r²SCAN+rVV10 predicts that orthorhombic CsHf2Se6 (Immm, No. 71) has a ΔH_f of -1.32 eV atom⁻¹. PBE gives tetragonal CaSiB2O6 (I-42d, No. 122) a magnetic moment per atom of 0.00 Bohr magnetons per atom. r2SCAN predicts that AcVO4 (I41/amd) has a ΔH_f of -3.30 eV atom⁻¹. r²SCAN+rVV10 gives tetragonal uranium nitride bromide (P4/nmm, No. 129) a ΔH_f of -1.83 eV atom⁻¹. r2SCAN predicts that rhombohedral Ba3NiPuO6 (R-3c, No. 167) (remark: the magnetic order is undecided) has a maximum on-site magnetic moment of 3.50 μ_B and a magnetisation μ_0M of 0.39 T. r2SCAN gives rhombohedral K2NaTi3Se8 (R-3m, No. 166) a ΔH_f of -1.26 eV atom⁻¹. r2SCAN gives rhombohedral Mg3NbGa3 (R-3m, No. 166) a mean atomic volume of 19.4 Å³/atom. r2SCAN gives tetragonal LaFe9Si4 (I4/mcm, No. 140) a calculated band gap of 0.00 eV. PBE predicts that pyrite-type rhodium ditelluride has a mean atomic volume of 23.2 Å³/atom. Experiment gives it a volume of 22.27 Å³/atom (diffraction). r²SCAN+U gives Sr2NiMnO6 (Fm-3m) a mean atomic volume of 11.3 Å³/atom. HSE06 gives rhombohedral NaTmTe2 (R-3m, No. 166) (remark: 4f levels left out) a calculated lowest direct bandgap of 3.19 eV. PBE gives tetragonal Y2Pt2Pb (P4/mbm, No. 127) a mean atomic volume of 22.9 Å³/atom. r²SCAN+rVV10 gives trigonal Ti2TaTe6 (P-31m, No. 162) a magnetic moment per atom of 0.00 Bohr magnetons per atom. r2SCAN gives tetragonal Sc2Mn3Al4 (I4/mmm, No. 139) a maximum on-site magnetic moment of 3.43 μ_B, a magnetisation μ_0M of 0.00 T, a spin polarization ratio at the Fermi energy (absolute value) of 0.0 % and an E(lowest non-FM order) − E(FM) of -44 meV per magnetic atom. r2SCAN gives monoclinic potassium trifluoroferrate(II) (C2/m, No. 12) a maximum on-site magnetic moment of 3.45 μ_B, a magnetisation μ_0M of 0.33 T and an E(lowest non-FM order) − E(FM) of -27 meV per magnetic atom. In the lab, KFeF3 (perovskite, Pm-3m) shows an ordered moment of 4.4 μB (for Fe, neutron diffraction). r2SCAN gives rhombohedral Co4Ga3Ge (R3, No. 146) a mean atomic volume of 12.2 Å³/atom. PBEsol gives triclinic cupric tungstate a ΔH_f of -1.63 eV atom⁻¹. When it is measured, the formation enthalpy is -1105 kJ/mol, or -1.9088 eV/atom (298 K). r2SCAN predicts that hexagonal Re2Ru5B13 (P-6m2, No. 187) has a mean atomic volume of 9.0 Å³/atom. r2SCAN predicts that LuAsSe (P4/nmm) has a magnetic moment per atom of 0.00 Bohr magnetons per atom. r2SCAN gives orthorhombic TaVMn (Imma, No. 74) an E_hull (compound itself excluded from the hull) of 5 meV per atom and a DOS(E_F) of 0.51 per eV per atom. r2SCAN predicts that monoclinic Rh3PtBi2Sb2 (Pm, No. 6) (ISPIN = 1) has a modulus of rigidity of 42 GPa and an elastic modulus (E) of 113 GPa. PBE gives Th3Ni3Bi4 (I-43d) a ΔH_f of -0.66 eV atom⁻¹. HSE06 under pressure (with PBEsol's cells and pressures) predicts that Rb2LiRhBr6 (Fm-3m) has a volume deformation potential a_V of the HSE06 gap of 0.65 eV and a HSE06 volume deformation potential of the minimum direct band gap of 0.57 eV. PBEsol gives CsCl-type TaRu a magnetic moment per atom of 0.00 Bohr magnetons per atom.